First-principles data

CdIn2SnAs4 (I-42m) was studied in GGA-PBEsol, where its elastic constant C44 equals 33.93 GPa, its Poisson's ratio (Hill average) equals 0.302, its longitudinal speed of sound in a polycrystal equals 3.978 km/s, its transverse speed of sound in a polycrystal equals 2.118 km/s and its elastic Debye temperature equals 231.6 K.
Within GGA-PBEsol, Bi₃Nb₄Sc₄As (Amm2) is found to have a volume of 21 Å³ per atom.
In the lab, undoped MgWO4 (P2/c) shows a band gap of 4.95 eV (77 K, excitation threshold of thermally stimulated luminescence). Within r2SCAN+rVV10, P substituting for O (next to 1 W) in wolframite-type MgWO4 (P2/c) (1 in 16) (remark: doubtful) is found to have a computed widest gap near the Fermi level of 1.091 eV.
AlZnPS (R3m) was studied in r²SCAN, where its energy of formation equals -0.9 eV per atom.
The (100) surface of Zr2InAl (I-4m2) (6.2 Å film) was studied in r2SCAN+D3(BJ)-ATM, where its density of states within about 0.2 eV of the Fermi level equals 0.915 states/eV per atom.
Within r²SCAN, a Ge_Ga center (next to 3 N) in Al₃Ga₃N₂P₄ (Pm) (1 out of 6) is found to have a substitution energy of 1.9 eV.
Within r²SCAN, Ag substituting for Ta in Ta2AlC MAX phase (P63/mmc) (1 in 16) is found to have a substitution energy of 3.3 eV.
Within GGA-PBEsol, the (110) surface of Fe5CoNi4 (P4/m) (7.9 Å film) is found to have a surface energy of 3.0 J/m².
Pt₆CrHf (P4/mmm) was studied in HSE12s, where its density of states within about 0.4 eV of the Fermi level equals 0.407 states/eV per atom, its spin polarisation near the Fermi level equals -19.61 % and its largest spin moment on one atom equals 3.579 μB.
Within r²SCAN, an Al_Co center (site 1 of 3) in NiCo₃La₂Si₄ (C222) (1 out of 9) is found to have a lattice constant a of 5.754 Å, a lattice constant b of 5.766 Å, a lattice constant c of 9.912 Å, a mean distance from the doped site to its 4 nearest neighbours of 2.465 Å and a change in volume per atom of 1.133 %.
Within vdW-DF3-opt2, the (1 1 0) facet of ordered TiIn₀.₈Ga₀.₂ (P4/mmm) (film thickness 8.3 Å) (remark: doubtful: it includes the strain energy of another functional's geometry) is found to have a surface energy of 1.5 J/m².
Within PET-OMat-S (machine-learned potential), Zn substituting for Ni in ScNi2Al (Fm-3m) (1 in 16) is found to have a substitution energy of 0.5 eV.
ZnAuLaCa (F4̄3m) was studied in GGA-PBEsol, where its density of states within about 0.4 eV of the Fermi level equals 0.672 states/eV per atom.
A Vac_Mo⁰ center in Mo₂NbVO₁₀ (P4mm) (28 atoms per supercell) was studied in HISS, where its net spin moment of the cell equals 2 μB and its largest spin moment on one atom equals 0.437 μB.
The (1 1 0) facet of CoCs₃H₆ (Fm3̄m) (film thickness 12.4 Å) was studied in HSE, where its electron affinity equals 1.2 eV.
Li2CdSiTeSe3 (Cm) was studied in HSE, where its shear modulus (Hill average) equals 16.01 GPa, its Young's modulus (Hill average) equals 41.70 GPa, its energy of mixing from Li2CdSiSe4 and Li2CdSiTe4 in the I-42m structure equals 7.542 meV/atom, its Poisson's ratio (Hill average) equals 0.303, its longitudinal speed of sound in a polycrystal equals 3.654 km/s and its transverse speed of sound in a polycrystal equals 1.944 km/s.
Within r2SCAN+SOC, a Ga_Zn center (next to 6 Pd and 8 Zn) in Zn₃Pd₂ (R3̄m) (1 out of 21) is found to have a substitution energy of -0.2 eV.
Within BEEF-vdW, CoUP₂ (P4/nmm) is found to have a net moment of 0.5 μB per atom.
Within r²SCAN, a V_La⁰ center (site 1 of 7) in Pt₄RuLa₇ (Cm) (pure-element reservoirs, 36-atom supercell) is found to have a defect formation energy of 2.4 eV.
Within vdW-DF3-opt1, the (1 0 0) facet of NbTlNa₂O₄ (I4̄2m) (film thickness 14.7 Å) is found to have a computed band gap of 2.7 eV.
Al substituting for Ni in YbNiSb (F-43m) (1 in 8) was studied in PET-OMat-S (machine-learned potential), where its substitution energy equals 3.2 eV.
Co8P8Te5Se3 (P1) was studied in HSE, where its computed band gap equals 1.1 eV.
Within PET-OMAD-S (machine-learned potential), Al₄CuPdY₂ (Amm2) is found to have a bulk modulus of 88 GPa.
Within r²SCAN, MgBaGe (Pnma) (remark: doubtful) is found to have a lattice constant c of 8.674 Å.